Computed values

Formula, Space group, System, Functional, Remark, Result, experiment
triclinic ordered AlTe₀.₇₅Se₀.₂₅At, No. 1, at 2 GPa, HSE06+D3, -, unit-cell parameter a 7.921 Å; unit-cell edge length b 8.059 Å; c-axis lattice parameter 8.275 Å; crystal density 5.926 g/cm³; mean distance to the closest neighbouring atom 2.545 Å; shortest bond length from Al to its first coordination sphere 2.453 Å, -
rhombohedral Mg₇S₂Se₃Te₂, No. 160, +1% biaxial strain in the (0001) plane, DFT-PBEsol, -, computed direct band gap 1.349 eV, -
tetragonal CoNi₂Ga, No. 123, -1% uniaxial strain along [001], DFT-r2SCAN, -, density of electronic states g(E) within roughly 0.2 eV on either side of the Fermi level 0.591 states/eV per atom; average vF 2.857 10⁵ m/s; spin polarization P close to the Fermi level -63.36 %; highest spin magnetic moment among all atomic sites 1.792 μ_B; energy relative to the unstrained structure 0.461 meV/atom; axial stress under uniaxial loading (tensile positive) -1.310 GPa, -
tetragonal HfZrCO, No. 123, -, DFT-PBEsol, -, Debye temperature ΘD from the average sound velocity 522.9 K, -
monoclinic YCuSnSe₂S, No. 9, +2.4% biaxial strain in the (100) plane, DFT-PBEsol, doubtful, static dielectric constant 36, -
BaCaN4, C2, -, MS-PBEl, -, density of electronic states g(E) within roughly 0.4 eV on either side of the Fermi level 0.494 states/eV per atom, -
monoclinic MgCu₂GeSeTe₃, No. 8, -, PET-MAD-S 1.6+D3(BJ) (machine-learned potential), without LO-TO splitting, highest optical phonon frequency at Γ 286 cm^-1, -
trigonal K₂PtC₂, No. 164, -, rSCAN, -, V/N 24 Å³/atom, -
rhombohedral MgY₂SnO₆, No. 148, -, DFT (LDA), -, static dielectric constant 16, -
rhombohedral Cs₃Rb₂AgSb₂, No. 166, -, DFT-PBEsol, -, V/N 42 Å³/atom, -
rhombohedral NaAsSe₂, No. 160, -, DFT (LDA), -, V/N 22 Å³/atom, "NaAsSe2 (Pc): volume = 25.47 Å³/atom (100 K, diffraction)"
MgLu2Al7, P-4m2, -, DFT-PBEsol, doubtful, density of electronic states g(E) within roughly 0.2 eV on either side of the Fermi level 0.370 states/eV per atom, -
tetragonal CuInSiSe₄, No. 82, -, mBJ, -, average electron effective mass 0.25 m₀, -
Pt3CdAg, P2/m, -, DFT-PBEsol, -, mean bond length at the Ag site for 12-fold coordination 2.820 Å; mean bond length at the Cd site for 12-fold coordination 2.820 Å, -
rhombohedral Hf₃Al₂B₄, No. 155, +0.8% uniaxial strain along [1-100], BEEF-vdW, -, density of electronic states g(E) within roughly 0.2 eV on either side of the Fermi level 0.136 states/eV per atom; energy relative to the unstrained structure 0.705 meV/atom; axial stress under uniaxial loading (tensile positive) 2.251 GPa, -
tetragonal scheelite LuNbO₄, -, -, mBEEF, -, directional harmonic mean hole mass ⟨1/mh*⟩⁻¹ 2.150 m₀, -